Experimentally, unstrained Be2C (Fm-3m) has a refractive index of 2.635. PBEsol gives antifluorite Be2C (uniaxial strain ε = +1.5% along [110]) a wavenumber of the lowest-lying optical phonon at the Brillouin zone centre (negative if imaginary) of 606.6 cm^-1, a mean electronic dielectric constant ε∞ of 7.041 and a n_avg (long-wavelength limit, mean over directions) of 2.653.
Stillinger-Weber (force field) predicts that a sheet of WSSe (+0.75% biaxial strain in its plane) (remark: without LO-TO splitting) has an ω_max(Γ) of 483 cm^-1.
MACE-MPA-0 (machine-learned potential) gives Ag2CuSn (space group Pmn21) (-0.8% biaxial strain in the (100) plane) an elastic strain energy of 0.538 meV/atom and a direction-averaged in-plane stress σip (positive for tension) of -0.617 GPa.
PBEsol gives PbMgSeTe (space group R3m) a calculated energy band gap of 0.4 eV.
PBEsol predicts that Sn3Si7 (space group R3m) (+3% uniaxial strain along [11-20], other dimensions held) has an average nearest-neighbor distance ⟨dNN⟩ of 2.426 angstrom, a shortest center-to-vertex distance in the Sn coordination polyhedron of 2.553 angstrom and a longest Sn–X distance (X = first-shell neighbor) of 2.829 angstrom.
PBEsol predicts that Ti (space group Im-3m) (at 2 GPa) has a density of states within about 0.2 eV of the Fermi energy of 2.097 states/eV per atom, a Fermi-surface average of vF of 3.147 10⁵ m/s, a C11 of 107.5 GPa, a C12 of 126.2 GPa and a C44 of 39.81 GPa.
In the lab, RbNbO3 (Amm2) shows a volume of 13.63 Å³/atom (300 K, diffraction). PBEsol gives orthorhombic perovskite RbNbO3 an average volume per atom of 13 Å³ per atom.
optB88-vdW gives WMoSe4 (space group P-6m2) (remark: without LO-TO splitting) an ω_max(Γ) of 337 cm^-1.